DFT results

formula; space group; system; method; average volume per atom [A^3/atom]; experiment
Mg2Si; Pnma; -; SOGGA; 19.3; Mg2Si (Fm-3m): volume = 21.22 Å³/atom (diffraction)
orthorhombic C8O4Se2; Pnnm, #58; external pressure of 1 GPa; rVV10; 14.0; C8O4Se2 (Pnnm) at ambient pressure: volume = 15.39 Å³/atom (diffraction)
rhombohedral AuPd2W; R-3m, #166; -; OFR2; 15.5; -
tetragonal Zn2GeSnAs4; I-42m, #121; -; r2SCAN meta-GGA; 23.9; -